Formula & Space group & System & Theory & Remark & Result & experimental value \\
\hline
Rb₅AuO₂Se & P4/mmm & - & GW (G0W0 from HSE06) & - & calculated band gap 2.8 eV & - \\
LaPd₂ & Fd3̄m & on the lattice of YbPd2 & r2SCAN meta-GGA & doubtful: two programs disagree under PBEsol & density of states within about 0.2 eV of the Fermi level 0.516 states/eV per atom & - \\
Hf2CSb & P63/mmc & - & DFT (PBEsol) & - & volume 17 Å³/atom & - \\
CoFe₇B₄ & Amm2 & at 12 GPa & r2SCAN meta-GGA & - & net moment 1.4 μB/atom & - \\
MgNi2Te3 & P6322 & -0.8% biaxial strain in the (0001) plane & PBEsol+DMFT & - & largest lasting moment of a d shell in the paramagnet 0.225 μB; largest instantaneous moment of a d shell 1.006 μB; mass enhancement of the quasiparticles 1.581 & - \\
KAsHf₂O₆ & Amm2 & - & DFT (PBEsol) & - & energy of formation -2.7 eV/atom & - \\
Fe₃Sn & P6₃/mmc & on the lattice of Fe3Ga & MS-PBEl & - & density of states within about 0.2 eV of the Fermi level 0.468 states/eV per atom; spin polarisation near the Fermi level -11.59 %; largest spin moment on one atom 2.149 μB & unstrained Fe3Sn (D0_19, P63/mmc): ordered moment 2.27 μB (for Fe, 77 K) \\
SiSb₄Te₇ & P3̄m1 & +2.4% biaxial strain in the (0001) plane & HSE06 hybrid DFT & - & calculated band gap 0.4 eV & - \\
VCoGe & P4/nmm & - & rMS-RPBEl & - & volume 14 Å³/atom & - \\
C₈H₁₀N₂ & P2₁/c & at 8 GPa & r2SCAN meta-GGA & doubtful & mean electron mass 1.29 m_e & - \\
Co₂PdPt₂ & C2/m & - & PET-OMat-S (machine-learned potential) & - & volume 14 Å³/atom & - \\
Fe6MnGe & P4/mmm & - & PET-OMat-S (machine-learned potential) & - & bulk modulus 168 GPa & - \\
C₁₂H₁₂S₄ & P2₁/c & - & SCAN & - & calculated band gap 1.6 eV & - \\
Co₇Sn & Fm3̄m & - & r2SCAN meta-GGA & - & density of states within about 0.2 eV of the Fermi level 0.655 states/eV per atom; spin polarisation near the Fermi level -45.46 %; largest spin moment on one atom 1.873 μB & - \\
ordered CoRuGe₀.₅Si₀.₅ & P4mm & - & WC & doubtful: it includes the strain energy of another functional's geometry & energy of formation 0.0 eV/atom & - \\
Ag₂HgSnTe₄ & Amm2 & - & SevenNet-0 (machine-learned potential) & - & volume 35 Å³/atom & - \\
TiTaNiSi₅ & P4/mmm & - & WC & - & density of states within about 0.2 eV of the Fermi level 0.605 states/eV per atom & - \\
HgSnS & P2₁/m & - & r2SCAN meta-GGA & - & calculated band gap 0.0 eV & - \\
molybdenum hexafluoride & Pnma & +1.5% uniaxial strain along [001] & r²SCAN+D3(BJ) & doubtful: the pseudopotential, basis or grid may have caused an error & lattice constant a 9.166 Å; lattice constant b 8.383 Å; lattice constant c 4.948 Å; density 3.668 g/cm³ & MoF6 (Pnma): a = 9.394, b = 8.543, c = 4.959 Å (diffraction, on the paper's own axes); unstrained MoF6 (orthorhombic, Pnma): density 3.27 g/cm³ (237 K) \\
Se & C2221 & -3% uniaxial strain along [010], other dimensions held & r²SCAN+D3(BJ) & doubtful: it relaxed to a cell whose proportions differ from the given one's by over 8% & calculated smallest direct gap 1.653 eV & unstrained Se (P3221): smallest direct gap 1.95 eV (at an unstated temperature) \\
zirconium triselenide & - & two-dimensional crystal & DFT-LDA & - & work function 5.3 eV & - \\
La2S2Te & Immm & - & r2SCAN meta-GGA & - & volume 36 Å³/atom & - \\
BaMn₂NP & Cmcm & - & MACE-MPA-0 (machine-learned potential) & not the ground state & lowest optical phonon at the zone centre (negative if imaginary) 86.61 cm⁻¹ & - \\
NbMoIr₂Co₄ & Amm2 & - & PBEsol+DMFT & - & largest lasting moment of a d shell in the paramagnet 0.351 μB; largest instantaneous moment of a d shell 1.774 μB; mass enhancement of the quasiparticles 1.532 & - \\
Ca₄Bi₂O & I4/mmm & +1.5% uniaxial strain along [100] & LAK & - & hole mass (harmonic mean over directions) 0.201 m_e & - \\
Sr₄AgAu₂Bi & R3̄m & - & DFT (PBEsol) & - & volume 29 Å³/atom & - \\
MnAu₂Ga & Pmmm & - & TM & - & net moment 0.0 μB/atom & - \\
ZnScPdNi & F4̄3m & - & DFT-LDA & - & energy of formation -0.6 eV/atom & - \\
ZrTaMo₄ & Cmmm & - & DFT (PBEsol) & - & energy of formation -0.1 eV/atom & - \\
Na₄CaBi₂ & R3̄m & - & r2SCAN meta-GGA & doubtful: it includes the strain energy of another functional's geometry & energy of formation -0.6 eV/atom & - \\
NaBeBi & P4/nmm & - & HSE06 hybrid DFT & doubtful: two programs disagree under PBEsol & mean electron mass 0.31 m_e & - \\
fcc argon & - & at 3 GPa & DFT-LDA & doubtful & hole mass (harmonic mean over directions) 1.582 m_e & - \\